We ran revPBE on AuCu₃Sn₄ (C2/m) and found that its calculated Eg is 0.00 eV.

We ran rev-vdW-DF2 on BaMg₂Sb₂ (P-3m1) and found that its volume is 33.3 Å^3/atom. When it is measured, the volume is 31.92 Å³/atom (diffraction).

When SnSi3Ge4 (P3m1) (+2.4% biaxial strain in the (0001) plane) is calculated with DFT (PBE), the out-of-plane strain normal to (0001) is -0.635 %.

We ran PBE+D3 on Li3OCl (Pm-3m) and found that its volume is 11.3 Å^3/atom.

When Fe₂Co₅Pd₃ (P3m1) is calculated with SevenNet-0 (machine-learned potential), the ΔEf is 0.13 eV per atom.

When BaPbHf₂O₆ (P4/mmm) (at 2.5 GPa) is calculated with DFT (PBEsol), the volume change is -1.395 %.

When TaVO₄ (Cmmm) (on the lattice of TaNbO4) is calculated with r2SCAN+rVV10, the total magnetic moment per atom is 0.33 μB/atom.

When InGa3P4 (R3m) (+1.6% biaxial strain in the (11-20) plane) is calculated with r2SCAN+rVV10, the conduction-band effective mass is 0.12 m_e.

We ran PBE+D3(BJ) on SnGeSe4 (C2) and found that its ρ is 5.901 g/cm3, its average nearest-neighbor distance is 2.629 Å, its lattice parameter a is 12.94 Å, its lattice parameter b is 7.470 Å, its cell parameter along the c axis is 13.46 Å and its angle between the a and c axes of the conventional cell is 118.7 °.

We ran PBE+D3(BJ) on WMoS₃Se (P3m1) (+1.5% biaxial strain in the (0001) plane) and found that its lattice parameter a is 3.229 Å, its cell parameter along the c axis is 12.21 Å, its ρ is 6.854 g/cm3, its average nearest-neighbor distance is 2.435 Å, its shortest W nearest-neighbour distance is 2.423 Å and its distance from W to its farthest first-shell neighbor is 2.424 Å.

When HfVO4 (I41md) is calculated with PET-OMat-S (machine-learned potential), the softest optical mode frequency at q = 0 (negative if unstable) is 92.64 cm-1.

When Ga₅PAs₃Sb (Cm) is calculated with PBE+D3(BJ), the ΔEf is -0.28 eV per atom.

We ran HSE06@PBE on W₃MoO₁₂ (Cm) (-2.4% uniaxial strain along [100]) and found that its calculated Eg is 2.59 eV.

We ran PET-OMat-S (machine-learned potential) on CuZnSe₂ (R3m) (+2% biaxial strain in the (0001) plane, other dimensions held) and found that its E(ε) − E(0) is 7.518 meV per atom and its mean in-plane stress σ∥ (positive = tensile) is 2.602 GPa.

When CuBiF₄ (R-3m) (at 10 GPa) is calculated with LAK, the calculated minimum vertical band gap is 1.343 eV.

We ran DFT (PBE) on W₆AlSiC₄ (P-6m2) (remark: doubtful: it includes the strain energy of another functional's geometry) and found that its ΔEf is 0.12 eV per atom.

We ran DFT (PBEsol) on Ag₂InSn (P3m1) (+1% biaxial strain in the (0001) plane) (remark: doubtful) and found that its average DOS within approximately ±0.2 eV of the Fermi level is 0.333 states/eV per atom.

We ran PBE+D4 on K₄LiGaF₈ (C2/m) and found that its volume is 15.6 Å^3/atom.

When MgCdCu₂O₄ (Pm) is calculated with MACE-MPA-0 (machine-learned potential), the G_Hill is 22.09 GPa, the modulus of elasticity (Hill average) is 61.94 GPa, the Poisson's ratio (Voigt–Reuss–Hill average) is 0.402, the longitudinal wave velocity of the polycrystalline aggregate is 5.076 km/s, the shear sound speed (polycrystalline) is 2.054 km/s and the elastic-constant Debye temperature TD is 294.5 K.

When AlB₃N₄ (Imm2) is calculated with GFN1-xTB (tight binding) (remark: doubtful: it relaxed to a cell whose proportions differ from the given one's by over 8%), the volume is 11.6 Å^3/atom.

We ran PBE+D3(BJ) on Mo₂Se₃Te (P3m1) (+1.5% biaxial strain in the (0001) plane) (remark: without LO-TO splitting) and found that its highest optical phonon frequency at Γ is 338 cm-1.

We ran r2SCAN meta-GGA on Hf₂ZrO₆ (P-3m1) and found that its hole effective mass (harmonic mean over directions) is 0.709 m_e.

When Ta₅VC₆ (C2/m) is calculated with optB88-vdW, the ΔEf is -0.70 eV per atom.

When KBiHf₂O₆ (Amm2) (at 15 GPa) is calculated with HSEsol, the calculated minimum vertical band gap is 5.429 eV.